First-principles data

Within r2SCAN+SOC, TiAuAl [No. 194] (-1.5% biaxial strain in the (10-10) plane) is found to have a mean atomic volume of 15.8 Å³/atom. Within r2SCAN+D3(BJ), C₂₈H₁₆S₂ [No. 14] (at 3 GPa) is found to have a mean atomic volume of 8.6 Å³/atom. Measurements on C28H16S2 (P21/c) at ambient pressure find a volume of 10.14 Å³/atom (113 K, diffraction). Y₂Pt₆Al [No. 12] was studied in PET-OMat-S (machine-learned potential), where its VRH shear modulus G equals 54.67 GPa, its VRH Young's modulus equals 146.5 GPa, its ν (Hill average) equals 0.340, its longitudinal wave velocity of the polycrystalline aggregate equals 4.031 km/s, its transverse elastic wave velocity in the polycrystal equals 1.984 km/s and its Debye temperature from elastic wave velocities equals 251.8 K. Within rMS-RPBEl, ScZr₂Rh₄Zn [No. 166] (+3% biaxial strain in the (11-20) plane) is found to have a density of states N(E) averaged over approximately E_F ± 0.2 eV of 0.514 states/eV per atom. Zr₂WSi₂ [No. 127] (+2.4% biaxial strain in the (001) plane) was studied in LAK, where its density of states N(E) averaged over approximately E_F ± 0.2 eV equals 0.287 states/eV per atom. ZrO2 [Pnma] (on the lattice of TiO2) was studied in DFT-PBEsol, where its average electron effective mass equals 1.21 m0. Within DFT-PBEsol, CaRuO₄ [No. 141] is found to have a photon energy at which the absorption coefficient reaches 10 μm⁻¹ of 0.787 eV, a spectral reflectance at 589 nm of 17.25 %, a n(589 nm) of 2.369, a k at 589 nm of 0.318, a n(193 nm) of 1.843 and a k at 193 nm of 1.159. rutile WO2 [P42/mnm] (-0.5% biaxial strain in the (100) plane) was studied in OFR2, where its density of states N(E) averaged over approximately E_F ± 0.2 eV equals 0.290 states/eV per atom, its energy difference ΔE with respect to the unstrained lattice equals 0.714 meV atom⁻¹ and its average in-plane normal stress (+ tensile, − compressive) equals -1.879 GPa.